Calculated properties

We ran TM on fluorite-type Al2Cu (space group Fm-3m) and found that its volume is 15 Å^3/atom. Experimentally, Al2Cu (I4/mcm) has a volume of 14.96 Å³/atom (diffraction).
We ran r2SCAN on tetragonal Fe2 Mn2 Ni1 (space group I4mm) (uniaxial [001] strain of +0.5%) and found that its volume is 13 Å^3/atom.
We ran r2SCAN on orthorhombic In1 K2 Li1 Se1 Te1 (space group I212121) and found that its volume is 32 Å^3/atom.
We ran PBEsol on Li2SnGeAs2 (space group P1) and found that its volume is 20 Å^3/atom.